Calculations on In2AlGaSe4 (P1) with DFT (LDA) yield a formation energy of -0.5 eV/atom. Calculations on Ta10MoW (C2/m) (+1.5% biaxial strain in the (001) plane, other dimensions held) with DFT-HSE06 yield a density of states within about 0.4 eV of the Fermi level of 0.911 states/eV per atom, an energy relative to the unstrained cell of 10.78 meV/atom and a mean in-plane stress, positive in tension of 6.265 GPa. Calculations on Y₂RhGe (Amm2) with DFT (LDA) (remark: doubtful: it includes the strain energy of another functional's geometry) yield a formation energy of -0.9 eV/atom. Calculations on YScAlN₃ (C2/m) with DFT-HSE06 yield a computed band gap of 1.4 eV. Calculations on WTi₂SiC₄ (P3m1) with TM yield a volume of 12 Å³/atom. With Stillinger-Weber (force field), we obtain for ordered ZnSe₀.₁₂₅Te₀.₈₇₅ (P3m1) a lowest optical phonon at the zone centre (negative if imaginary) of 22.28 cm⁻¹. Calculations on SrAu2Si2 (I4/mmm) (on the lattice of SrCu2Si2) with DFT-r2SCAN yield a mean distance to the nearest neighbour of 2.525 Å and a mean distance from the Au site to its 4 nearest neighbours of 2.486 Å. Calculations on C₂HgN₂S₂ (P2₁/c) with rVV10 (remark: without LO-TO splitting) yield a highest zone-center phonon frequency of 2109 cm-1. Experimentally, C2HgN2S2 (C2/m) has a highest zone-centre phonon of 2112 cm⁻¹ (Raman spectroscopy). Calculations on Ti2Mo2S5Te3 (P3m1) (+2.25% uniaxial strain along [1-100], other dimensions held) with r2SCAN+D3(BJ) yield a lowest optical phonon at the zone centre (negative if imaginary) of 15.10 cm⁻¹. With DFT-r2SCAN, we obtain for MgRhZnGa (F4̄3m) a formation energy of -0.3 eV/atom. With DFT-r2SCAN, we obtain for In₅NP₄ (R3m) (+1.5% uniaxial strain parallel to [0001]) a volume of 24 Å³/atom. With optPBE-vdW, we obtain for zirconium triselenide (ZrSe₃) (P2₁/m) (-1% uniaxial strain parallel to [010]) an energy relative to the unstrained cell of 0.905 meV/atom and a uniaxial stress, positive in tension of -1.130 GPa. Calculations on BaLaTi₂O₅ (P4/mmm) with DFT-PBEsol yield a phonon-limited resistivity at 300 K of 34 μΩ cm. With DFT-PBEsol, we obtain for LiPr₂O₃H (Immm) a lattice constant a of 3.425 Å, a lattice constant b of 3.662 Å, a lattice constant c of 12.39 Å, a density of 7.219 g/cm³ and a mean distance to the nearest neighbour of 2.035 Å. In experiments on it, a = 3.51, b = 3.707, c = 12.727 Å (298 K, neutron powder diffraction, on the paper's own axes). Calculations on Ti2Ir2Rh3Pt (Fmmm) with DFT-r2SCAN yield a formation energy of -0.8 eV/atom. With HSE06+BSE, we obtain for gamma-P3N5 (Imm2) (at 16 GPa) a binding energy of the lowest direct exciton of 0.453 eV and a refractive index at 589 nm with excitons of 2.334.